Formula & Space group & Case & Method & Result & experiment \\
\hline
B82 Ni$_2$In & - & - & WC & cell volume per atom 13.5 Å3/atom & volume = 13.56 Å³/atom (diffraction) \\
SnMoS2Se2 & Pm & at 4 GPa & LDA & calculated band-gap energy 0.00 eV & - \\
Zr3N4 & R-3m & - & r2SCAN & calculated minimum direct energy gap 1.474 eV & Zr3N4 (cubic (c-Zr3N4), I-43d): band gap = 1.6 eV \\
tin(IV) sulfide (SnS$_2$) & Fd$\bar{3}$m, No. 227 & at 1 GPa & MN15-L & m$_h$* (harmonic average over directions) 0.862 m₀ & - \\
Br2 Ca2 Hg1 O2 & C2/m, No. 12 & - & MGGAC & average electron effective mass 0.56 m₀ & - \\
NiAg2CuO4 & P2/m & - & MS0 & density of states within about 0.2 eV of the Fermi energy 0.253 states/eV per atom; spin polarisation near the Fermi level 6.53 %; max. atomic spin moment m$_s$ 0.947 Bohr magnetons & - \\
NbV5 & Cmmm & -0.5% biaxial strain in the (001) plane & PET-OMAD-S (machine-learned potential) & cell volume per atom 13.7 Å3/atom & - \\
Br1 Ca4 Cl1 H6 & C2/m, No. 12 & -1.5% uniaxial strain along [010] & MS0 & average electron effective mass 0.68 m₀ & - \\